Computed values

LDA predicts that a hexagonal GaSn(10-10) slab [#194] (7.6 Å film) has a computed bandgap of 0.00 eV.
optB88-vdW predicts that orthorhombic Ti3VCN [#44] has a computed bandgap of 0.00 eV.
mBJ predicts that monoclinic Ge2Bi2S5 [#8] has a computed bandgap of 0.88 eV.
LDA gives tetragonal LaPd2AsP [#107] a computed bandgap of 0.00 eV.
PBEsol gives the (100) surface of PdSeS [Pca21] (11.6 Å film) a computed bandgap of 0.00 eV. Experiment gives bulk PdSeS (PdS2 type) a band gap of 0.65 eV.
r²SCAN gives a trigonal CdZnSSe(11-20) slab [#156] (6.1 Å film) a computed bandgap of 2.43 eV. Measurements on Cd0.5Zn0.5S0.5Se0.5 (wurtzite, P63mc) find a band gap of 2.43 eV (film, 300 K, optical transmission).
PBEsol+D3(BJ) gives orthorhombic Ga3Al2P2As3 [#44] a computed bandgap of 1.20 eV.
PBE predicts that the (110) surface of AlSb [F-43m] (13.1 Å film) has a computed bandgap of 0.65 eV. Measurements on bulk AlSb (zincblende, F-43m) find a band gap of 1.6 eV (0 K).
PBE+D3(BJ) predicts that a sheet of 1T-PtSe2 [P-3m1] (1 layer) has a computed bandgap of 1.35 eV. In the lab, PtSe2 (1T, P-3m1) shows a band gap of 1.79 eV (monolayer, scanning tunneling spectroscopy).
LDA predicts that the (100) surface of Ga4AlPAs4 [I-4m2] (8.0 Å film) has a computed bandgap of 0.93 eV.
PBE0+D3(BJ) gives a monoclinic In2O3(100) slab [#12] (12.9 Å film) a computed bandgap of 3.05 eV. In experiments on bulk In2O3 (cubic bixbyite, Ia-3), the band gap is 2.9 eV (indirect).
HSE03 gives Cd2HfSnO6 [R3] a computed bandgap of 3.37 eV.
LDA predicts that D023 HfAl3 has a computed bandgap of 0.00 eV. Experimentally, HfAl3 (I4/mmm) has a band gap of 0 eV (metallic, no gap).
PBE0@PBE predicts that a 2D sheet of paralaurionite (HPbOCl) (2 layers) has a computed bandgap of 4.56 eV.
HSE03 predicts that a 2D sheet of 1T-SnSe2 (2 layers) has a computed bandgap of 1.12 eV. Measurements on bulk SnSe2 (1T layered hexagonal (trigonal), P-3m1) find a band gap of 1.0 eV (optical absorption).
HSEsol gives the (0001) surface of α-quartz SiO2 [P3121] (9.1 Å film) a computed bandgap of 5.31 eV. When bulk SiO2 (quartz, P3121) is measured, the band gap is 9.0 eV (approximate).